Compound & Space group & System & observed & Functional & Remark & Result \\
\hline
TiVS2 & - & (010) film, about 12 Å thick (on the ordered crystal's own axes), with Hf for the outermost Ti & - & DFT-PBE & - & DOS within ~0.2 eV of E$_F$ 0.719 states/eV per atom \\
TaNbW2 & P2/m & Zr substituting for Ta, 25% Zr & - & AM05 & - & DOS within ~0.4 eV of E$_F$ 0.766 states/eV per atom \\
Nb2TaCN2 & I4mm & (110) surface, 4.4 Å film & - & DFT (r2SCAN) & - & electron work function 3.25 eV \\
Ti$_2$Pt$_2$SiGe & P$\bar{4}$m2 & - & - & DFT (r2SCAN) & doubtful & mean clamped-ion dielectric constant 16.86; direction-averaged n(0) 4.106 \\
elemental ruthenium (Ru) & - & (0001) slab, approx. thickness 9 Å, Pd instead of the outermost Ru & - & PBEsol+SOC & - & electron work function 5.18 eV \\
MoSi2-type Au$_2$Al & - & (001) face, 13.1 Å thick film & - & DFT (LDA) & - & electron work function 5.19 eV \\
wurtzite gallium(III) antimonide & - & (11$\bar{2}$0) face, 10.7 Å thick film & GaSb (P63mc): band gap = 0.84 eV (nanostructure, monochromated valence EELS onset) & DFT (LDA) & - & calculated smallest direct gap 0.992 eV \\
Hf$_4$ZrS$_{10}$ (hafnium zirconium sulfide) & C2/m & - & - & DFT (LDA) & doubtful & CBM effective mass 0.54 m_0 \\
SiGe & P3m1 & - & - & DFT (LDA) & - & unit-cell parameter a 3.882 Å; unit-cell parameter c 19.23 Å \\
Co$_4$Al$_3$Fe intermetallic & Im$\bar{3}$m & Cr substituting for Fe (CrFe), 1 in every 4 substituted & - & DFT (LDA) & - & DOS within ~0.4 eV of E$_F$ 0.688 states/eV per atom; spin polarization around the Fermi energy 14.50 %; net spin magnetic moment per cell 17.96 Bohr magnetons; maximum site-projected spin moment 2.621 Bohr magnetons \\
HfZr$_3$O$_8$ (hafnium zirconium oxide) & I$\bar{4}$2m & neutral Hf on the Zr site (HfZr) (site 1 of 2), 24-atom simulation cell & - & DFT-PBE & - & calculated width of the largest electronic gap close to E$_F$ 4.244 eV; calculated energy gap between occupied and unoccupied states 4.244 eV \\
SiGeS$_2$Se$_2$ & P1 & - & - & DFT (LDA) & - & volumetric mass density 3.851 g/cm³; mean nearest-neighbor separation 2.194 Å; unit-cell parameter a 5.991 Å; lattice constant b 6.011 Å; unit-cell parameter c 7.817 Å; average distance between Ge and its 4 nearest neighbours 2.298 Å \\
Au$_2$InSnBi$_2$ intermetallic & R3m & (11$\bar{2}$0) face, 9.4 Å thick film & - & DFT (r2SCAN) & - & calculated bandgap energy 0.00 eV \\
L12 MnPt3 & Pm-3m & (111) surface, 20.1 Å film & - & DFT (r2SCAN) & - & DOS within ~0.2 eV of E$_F$ 0.709 states/eV per atom; spin polarization around the Fermi energy 9.20 %; maximum site-projected spin moment 4.193 Bohr magnetons \\
SnGeSb2Te3Se2 & Cm & - & - & DFT-PBE & - & volumetric mass density 5.684 g/cm³; mean nearest-neighbor separation 2.798 Å; unit-cell parameter a 13.71 Å; lattice constant b 6.028 Å; unit-cell parameter c 9.647 Å; lattice parameter β (conventional cell) 134.4 degrees \\
CuAu-ordered AlInAs$_2$ & - & - & - & PBE0 & - & calculated bandgap energy 2.14 eV \\